{"formula": "FeCaO2", "sg": "C2/m", "xc": "HSE06", "highest Γ-point phonon frequency of the simulation cell [cm^-1]": 664.1, "maximum spin magnetic moment on a single atom [μ_B]": 3.549}
{"formula": "ordered Sn0.125Si0.875", "sg": "P-4m2", "case": "(001)-plane biaxial strain: +2.4%", "xc": "PBEsol+SOC", "remark": "doubtful: the gap is so narrow that the bands may be crossed or inverted", "computed smallest valence-to-conduction band gap at the same k-point [eV]": 0.184}
{"formula": "AlTiLaGe2", "sg": "I-4m2", "xc": "LDA", "ΔH_f [eV per atom]": -0.67}
{"formula": "TiAg2S3", "sg": "Cmc21", "xc": "GW (G0W0@r2SCAN)", "computed band gap [eV]": 1.37}
{"formula": "AlHf2Si2", "sg": "Immm", "case": "(010)-plane biaxial strain: +1.6%", "xc": "r²SCAN", "average DOS within approximately ±0.2 eV of the Fermi level [states/eV per atom]": 0.403, "ΔE vs. the undeformed cell [meV atom⁻¹]": 6.897, "⟨σ_∥⟩ (tension positive) [GPa]": 3.964}
{"formula": "TiTa2GeSi5", "sg": "C2", "xc": "r²SCAN", "electron-phonon mass enhancement parameter λ": 0.305, "electronic mean free path at room temperature [nm]": 16.72}
{"formula": "ScIn2YN4", "sg": "Pm", "xc": "r²SCAN", "remark": "without LO-TO splitting", "maximum zone-center phonon frequency (no LO-TO splitting) [cm^-1]": 624}
{"formula": "Mg2HfTiO6", "sg": "R3", "xc": "MS0", "enthalpy of mixing ΔH_mix from the R-3 end members MgTiO3 and MgHfO3 [meV atom⁻¹]": 2.292}
{"formula": "Hf4ZnAlC2", "sg": "P-6m2", "xc": "SevenNet-0 (machine-learned potential)", "ΔH_f [eV per atom]": -0.68}
{"formula": "cubic AlSb", "case": "(110)-plane biaxial strain: +2.4%", "xc": "WC", "volume per atom [Å³ per atom]": 30.5, "measured": "unstrained AlSb (F-43m): volume 28.86 Å³/atom (diffraction)"}
{"formula": "La4Te3SeCl4", "sg": "Fmm2", "xc": "SevenNet-0+D3(BJ) (machine-learned potential)", "volume per atom [Å³ per atom]": 33.5}
{"formula": "ZrCuIn", "sg": "P63mc", "xc": "HSE06", "second-order elastic constant C33 [GPa]": 161.1, "second-order elastic constant C44 [GPa]": 80.86, "polycrystalline Poisson's ratio ν (Hill average)": 0.242, "polycrystalline longitudinal sound velocity [km s⁻¹]": 4.996, "S-wave velocity of the polycrystalline material [km s⁻¹]": 2.916, "θ_D from the mean sound velocity [K]": 360.4}
{"formula": "Ge5C3", "sg": "R3m", "xc": "HSE06", "average DOS within approximately ±0.2 eV of the Fermi level [states/eV per atom]": 0.158}
{"formula": "Ca2AsPS6", "sg": "R3", "xc": "SG4", "mean electronic dielectric constant ε_∞": 4.756, "orientationally averaged refractive index in the long-wavelength limit": 2.181, "birefringence n_∥ − n_⊥ relative to the optic axis": -0.315}
{"formula": "K4IBrCl2F4", "sg": "Amm2", "case": "(001)-plane biaxial strain: -4.5%", "xc": "HSE06", "computed smallest valence-to-conduction band gap at the same k-point [eV]": 3.252}
{"formula": "CuAg", "sg": "P63/mmc", "xc": "PET-OMat-S (machine-learned potential)", "remark": "doubtful: the cell is unstable against strain in DFT", "second-order elastic constant C11 [GPa]": 75.95, "second-order elastic constant C12 [GPa]": 102.9, "second-order elastic constant C13 [GPa]": 65.41, "second-order elastic constant C33 [GPa]": 131.4, "second-order elastic constant C44 [GPa]": 30.61}
{"formula": "Rh3CoSe8", "sg": "R-3m", "xc": "r2SCAN+rVV10", "ΔH_f [eV per atom]": -0.36}
{"formula": "InSbSSe2", "sg": "P3m1", "case": "+1.5% shear, axes [11-20] and [1-100]", "xc": "DD-RSH-CAM", "computed smallest valence-to-conduction band gap at the same k-point [eV]": 0.840}
{"formula": "GaWTaTi", "sg": "F-43m", "xc": "PET-MAD-S 1.6 (machine-learned potential)", "bulk elastic modulus [GPa]": 169}
{"formula": "InGeS3", "sg": "C2/m", "xc": "LDA", "ΔH_f [eV per atom]": -0.49}
{"formula": "MoGe", "sg": "Pm-3m", "xc": "HSE06", "volume per atom [Å³ per atom]": 14.8}
{"formula": "LaAuSeTe", "sg": "R-3m", "xc": "SevenNet-l3i5 (machine-learned potential)", "remark": "without LO-TO splitting", "maximum zone-center phonon frequency (no LO-TO splitting) [cm^-1]": 163}
{"formula": "Co2Ge2Si", "sg": "P-3m1", "xc": "PBEsol", "basal-plane ρλ [10⁻¹⁶ Ω m²]": 17.25, "ρ_0 × λ (∥ c) [10⁻¹⁶ Ω m²]": 15.83, "polycrystalline Poisson's ratio ν (Hill average)": 0.353, "polycrystalline longitudinal sound velocity [km s⁻¹]": 5.642, "S-wave velocity of the polycrystalline material [km s⁻¹]": 2.689, "θ_D from the mean sound velocity [K]": 384.7}
{"formula": "stannite Cu2CdSnS4", "sg": "I-42m", "xc": "PET-OMAD-S (machine-learned potential)", "bulk elastic modulus [GPa]": 72}
{"formula": "ZnTe", "sg": "F-43m", "case": "+4.5% shear, axes [110] and [001]", "xc": "PBEsol", "remark": "without LO-TO splitting", "maximum zone-center phonon frequency (no LO-TO splitting) [cm^-1]": 185, "measured": "unstrained ZnTe (zinc blende, F-43m): highest zone-centre phonon 177 cm⁻¹ (single crystal, 300 K, off-resonance Raman)"}
{"formula": "Eu2Pd4AsP3", "sg": "Amm2", "xc": "r²SCAN", "average DOS within approximately ±0.2 eV of the Fermi level [states/eV per atom]": 0.727, "spin polarization ratio near the Fermi energy [%]": 53.96, "maximum spin magnetic moment on a single atom [μ_B]": 6.767}
{"formula": "MoTaAs2", "sg": "Imm2", "case": "(100)-plane biaxial strain: -2%", "xc": "PBEsol+DMFT", "computed band gap [eV]": 0.00}
{"formula": "GaInSTe", "sg": "Pm", "case": "(001)-plane biaxial strain: +1%", "xc": "PBEsol", "remark": "doubtful", "static relative permittivity": 20.7}
{"formula": "Al2PSb", "sg": "C2/m", "case": "on the lattice of Ga2PSb", "xc": "r²SCAN", "min. optical phonon freq. at Γ (imag. as negative) [cm^-1]": 99.28}
{"formula": "NbLa2KO6", "sg": "C2/m", "case": "(010)-plane biaxial strain: -1.5%", "xc": "HSE06", "a [Å]": 12.55, "unit-cell parameter b [Å]": 5.825, "unit-cell parameter c [Å]": 8.770, "crystal density [g/cc]": 5.453, "mean nearest-neighbor separation [Å]": 2.112, "smallest first-neighbour distance of lanthanum [Å]": 2.351}
{"formula": "LiNaRb2Se2", "sg": "P-4m2", "xc": "r2SCAN-L", "directionally averaged hole effective mass (harmonic mean) [mₑ]": 1.187}
{"formula": "Ta3In", "sg": "P4/mmm", "case": "-2.4% biaxial strain in the (100) plane", "xc": "HISS+SOC", "remark": "without LO-TO splitting", "maximum zone-center phonon frequency (no LO-TO splitting) [cm^-1]": 197}